Simulation summary

D03 Fe3Ni | LDA | magnetic moment per atom: 2.10 μB/atom
alpha-GeTe, V_Ge (q = 0) center, +1% biaxial strain in the (0001) plane, 32-atom supercell | PBEsol | mean radial displacement of the defect's first coordination shell (positive outward): 0.013 angstrom | maximum host-atom displacement Δr_max: 0.111 angstrom
ordered Mg0.5Cd0.5S (11-20) surface (R3m), t_film = 4.1 Å | LDA | conduction band minimum below the vacuum level: 3.87 eV
MnSe2 (001) surface (Pa-3), t_film = 5.8 Å | LDA (remark: not the ground state; doubtful) | E_vac − EF: 4.81 eV
ordered W0.5Mo0.5Se2 (Pmma), sheet, 3 ML | optB86b-vdW | VBM depth below vacuum: 5.10 eV
Na3Cl2I (P-3m1), neutral Na vacancy (next to 3 Cl and 3 I), 24-atom cell | PBE | mean radial displacement of the defect's first coordination shell (positive outward): 0.060 angstrom | maximum host-atom displacement Δr_max: 0.159 angstrom
Mo2S3Se (C2/m), sheet, 2 layers | GLLB-SC | theoretical energy gap: 1.58 eV; vs experimental value: Mo2S3Se (alloy, P63/mmc): optical gap = 1.79 eV (1 layer, photoluminescence)
ordered GaP0.2As0.8 (Cm), P_As (q = 0) center (site 4 of 4), 30-atom supercell | PBEsol | mean radial displacement of the defect's first coordination shell (positive outward): -0.066 angstrom | maximum host-atom displacement Δr_max: 0.067 angstrom
Sr2ZrTiO6 (I4/m), (100) surface, 11.4 Å film | LDA | VBM depth below vacuum: 6.40 eV
tetradymite-type Bi2Te2Se (R-3m), sheet, 3 ML | r2SCAN | theoretical energy gap: 0.71 eV; vs experimental value: bulk Bi2Te2Se (kawazulite, rhombohedral tetradymite-type, R-3m): band gap = 0.28 eV (295 K, infrared transmission)
ScRuP (P-62m), Sc_Ru (q = 0) center, relative to the pure elements, supercell of 27 atoms | PET-MAD-S 1.6 (machine-learned potential) | defect formation energy: 0.51 eV
In2PN (P-4m2), Si_P center, 1/8 substitution | HSE03 (remark: doubtful) | total spin magnetic moment of the cell: 0.250 μB | maximum local spin moment: 0.044 μB
Na2LiF3 (10-10) surface (P-3m1), t_film = 8.2 Å | WC | VBM depth below vacuum: 6.41 eV
Nb5Te4 (I4/m), (001) surface, 5.5 Å film | PBEsol | E_vac − EF: 4.14 eV
zinc-blende AlP | vdW-DF-C09 | atomic volume: 20.9 A^3/atom
VN (P63/mmc), (10-10) surface, 9.5 Å film | RPBE | theoretical energy gap: 0.00 eV; vs experimental value: bulk VN (NaCl type, Fm-3m): band gap = 0 eV (a metal, no gap)
B3N2P (Cm), (010) surface, 4.0 Å film | PBE+D3(BJ) | density of electronic states g(E) within roughly 0.2 eV on either side of the Fermi level: 0.119 states/eV per atom
R-Nb2O5 | PBEsol | cell length a: 12.87 angstrom | cell parameter along the b axis: 3.818 angstrom | length of lattice vector c: 3.949 angstrom | density: 4.548 g cm⁻³ | average nearest-neighbor distance: 1.861 angstrom | β angle of the conventional unit cell: 90.65 °; vs experimental value: Nb2O5 (phase not stated): density = 4.47 g/cm³ (theoretical (fully dense))
CdZnO2 (R3m), (11-20) surface, 5.1 Å film | PBE | γ_surf: 0.67 J m-2
WNbO4 (P-6m2), Nb_i (q = 0) center, 24-atom supercell | optB86b-vdW | density of electronic states g(E) within roughly 0.4 eV on either side of the Fermi level: 0.241 states/eV per atom
Y2InN3 (Pmmm) | LDA (remark: doubtful: it includes the strain energy of another functional's geometry) | E_f: -1.36 eV atom⁻¹
InGaPSb (11-20) surface (P3m1), t_film = 4.2 Å | PBEsol | average nearest-neighbor distance: 2.430 angstrom | film thickness t from the outermost nuclear positions: 3.215 angstrom | shortest nearest-neighbor distance: 2.297 angstrom
MgCdTe2 (P3m1) | LAK | theoretical widest gap in the density of states around EF: 2.018 eV | theoretical energy gap between occupied and unoccupied states: 2.018 eV
InGaB2Sb4 (Cm) | PET-MAD-S 1.6 (machine-learned potential) | compression modulus: 62 GPa